Simulation summary

At the r2SCAN level, α-magnesium bismuthide shows a D_calc of 5.84 g cm⁻³, a formation energy with respect to competing phases of 7 meV per atom and a crystal binding energy relative to isolated atoms of 2.26 eV atom⁻¹. When it is measured, the density is 5.945 g/cm³ (298 K).
According to r²SCAN+rVV10, CsGaSe2-mC16 (space group C2/c, monoclinic) has a total magnetic moment per atom of 0.00 μ_B/atom.
According to r2SCAN, bismuth zinc titanate (space group R3, rhombohedral) has a cell volume per atom of 12.8 Å³/atom.
According to HSE06, zinc-blende boron nitride has a theoretical E_g^dir of 10.65 eV, a D_calc of 3.54 g cm⁻³ and a formation energy with respect to competing phases of 41 meV per atom. In experiments on BN (F-43m), the density is 3.45 g/cm³ (zincblende, 298 K). In experiments on BN (hexagonal (layered), P63/mmc), the smallest direct gap is 6.42 eV (film, 300 K, photocurrent excitation spectroscopy).
According to r²SCAN+rVV10, K2AlHTe2 (space group Ibam, orthorhombic) has a D_calc of 2.82 g cm⁻³, a formation energy with respect to competing phases of 205 meV per atom and a crystal binding energy relative to isolated atoms of 2.83 eV atom⁻¹.
According to r²SCAN+rVV10, La3LuSe6 (space group Pnnm, orthorhombic) has a formation energy from the elements of -2.31 eV atom⁻¹.
According to anisotropic Eliashberg theory in PBEsol, Na2PdSb (space group F-43m, cubic) has an anisotropic Eliashberg T_c of 1.8 K.
According to HSE06, LiGe2N3 (space group Cmc21, orthorhombic) has a theoretical band gap E_g of 2.97 eV.